We ran PBE+D3(BJ) on O2SnZn (space group Pm) (at 4 GPa) and found that its a is 4.670 Å, its b is 3.281 Å, its c is 10.95 Å, its ρ_calc is 6.440 g/cc, its nearest-neighbor distance averaged over all atoms is 2.060 Å and its minimum first-shell coordination distance d_min of Zn is 1.998 Å.
We ran PBE on Ga2Ge4MnV17 (space group Pmm2) and found that its a is 4.732 Å, its b is 4.748 Å and its c is 14.36 Å.
Measurements on F3MgNa (Pnma) find a = 5.487, b = 7.664, c = 5.358 Å (275 K, diffraction, on the paper's own axes). Measurements on unstrained F3MgNa (neighborite, Pnma) find a density of 3.058 g/cm³ (X-ray density). We ran r2SCAN on neighborite (F3MgNa) (+1.5% biaxial strain in the (001) plane) and found that its a is 5.561 Å, its b is 7.735 Å, its c is 5.262 Å, its ρ_calc is 3.060 g/cc, its nearest-neighbor distance averaged over all atoms is 2.046 Å and its minimum first-shell coordination distance d_min of Mg is 1.983 Å.
Experimentally, unstrained CdH2O2 (CdI2 type, P-3m1) has a = 3.48, c = 4.67 Å. Experimentally, unstrained CdH2O2 (P-3m1) has a density of 4.79 g/cm³ (given as specific gravity). We ran PBE+D3(BJ) on CdH2O2 (space group P-3m1) (-0.5% uniaxial strain along [0001]) and found that its a is 3.555 Å, its c is 4.560 Å, its ρ_calc is 4.870 g/cc, its nearest-neighbor distance averaged over all atoms is 1.247 Å, its minimum first-shell coordination distance d_min of Cd is 2.331 Å and its longest center-to-vertex distance in the Cd coordination polyhedron is 2.331 Å.